PET-OMAD-S (machine-learned potential) run on trigonal barium titanium vanadium sulfide Ba2TiVS6 in P-3m1, trigonal, +1.5% uniaxial strain along [11-20] finished: volume = 21.5 Å³/atom
PBE run on Fe2CoNi in P4/mmm, +1% uniaxial strain along [001] finished: density of states within about 0.2 eV of the Fermi level = 1.148 states/eV per atom, mean Fermi velocity = 2.365 10⁵ m/s, spin polarisation near the Fermi level = -75.21 %, largest spin moment on one atom = 2.661 μB
PET-OMat-S (machine-learned potential) run on TiSSe, ultrathin sheet finished: energy of formation = -1.21 eV/atom
PBEsol run on rhombohedral MgZnGe2O6 in R3, rhombohedral, on the lattice of MgZnSn2O6 finished: bulk modulus = 26 GPa
PBEsol run on α-Si3N4 finished: energy of formation = -1.22 eV/atom; vs measured: formation enthalpy = -828.7 kJ/mol (powder, 298.15 K, fluorine combustion calorimetry)
PBEsol run on BeFeCo2 in P4/mmm finished: lattice constant a = 3.784 Å, lattice constant c = 2.727 Å, density = 7.771 g/cm³, mean distance to the nearest neighbour = 2.332 Å
MACE-MPA-0 (machine-learned potential) run on cubic Ti-Pd-Zn compound TiPdZn2 in Fm-3m, cubic finished: energy of formation = -0.38 eV/atom
WC run on trigonal ZnAl2CGe in P3m1, trigonal (remark: doubtful: it includes the strain energy of another functional's geometry) finished: energy of formation = 0.34 eV/atom
GFN1-xTB (tight binding) run on GeSi5C6 in P3m1, -3% uniaxial strain along [11-20] finished: hole mass (harmonic mean over directions) = 0.889 m_e, energy relative to the unstrained cell = 11.45 meV/atom, uniaxial stress, positive in tension = -10.74 GPa
PBE run on SnC3O8 in C2 finished: calculated band gap = 2.42 eV
PBEsol run on monoclinic tungsten molybdenum oxide WMoO6 in P2_1, monoclinic (remark: doubtful) finished: calculated band gap = 1.22 eV
PW91 run on tetragonal strontium aluminum tantalum oxide Sr2AlTaO6 in P4/mmm, tetragonal finished: energy of formation = -3.17 eV/atom
PBEsol run on tetragonal barium strontium ruthenium oxide BaSrRu2O6 in P4/mmm, tetragonal, -0.5% biaxial strain in the (100) plane finished: volume = 12.3 Å³/atom
HSE06@PBE run on orthorhombic Sb2Se3, +2% biaxial strain in the (100) plane finished: calculated band gap = 1.45 eV; vs measured: unstrained Sb2Se3 (orthorhombic, Pnma): band gap = 1.2 eV
MACE-MPA-0 (machine-learned potential) run on orthorhombic MgB2Si2 in Pnnm, orthorhombic finished: volume = 13.3 Å³/atom
PBE run on trigonal Cd3Hg3S4Se2 in P3m1, trigonal finished: energy of formation = -0.39 eV/atom
HSE06@PBE run on monoclinic Zn2GeSiN4 in Pc, monoclinic, +3% biaxial strain in the (010) plane finished: calculated smallest direct gap = 3.690 eV
PBEsol run on tetragonal hafnium zirconium oxide HfZrO4 in P-4m2, tetragonal, +1.6% biaxial strain in the (001) plane finished: energy relative to the unstrained cell = 9.627 meV/atom, mean in-plane stress, positive in tension = 8.995 GPa
HSE06@PBE run on orthorhombic magnesium mercury fluoride MgHgF4 in Cmmm, orthorhombic, +0.8% biaxial strain in the (100) plane finished: calculated band gap = 4.04 eV
PBE0@PBE run on monoclinic SnGeSiS6 in Cc, monoclinic finished: calculated band gap = 3.36 eV
PBEsol run on cubic perovskite CdTiO3 in Pm-3m, cubic finished: density = 6.106 g/cm³, mean distance to the nearest neighbour = 2.079 Å, lattice constant a = 3.840 Å, shortest distance from Cd to another atom = 2.716 Å; vs measured: a = 3.75 Å (diffraction); CdTiO3 (orthorhombic, Pnma): density = 6.5 g/cm³ (298 K)
PBE run on Ce4AuPdCu2 in Pmmm, at 4 GPa finished: longest distance from Pd to its first shell of neighbours = 3.139 Å, change in volume = -5.465 %
optB88-vdW run on hexagonal titanium molybdenum nitride TiMoN2 in P-6m2, hexagonal finished: volume = 9.8 Å³/atom
SevenNet-0 (machine-learned potential) run on cubic cesium cadmium iodide CsCdI3 in Pm-3m, cubic finished: volume = 44.1 Å³/atom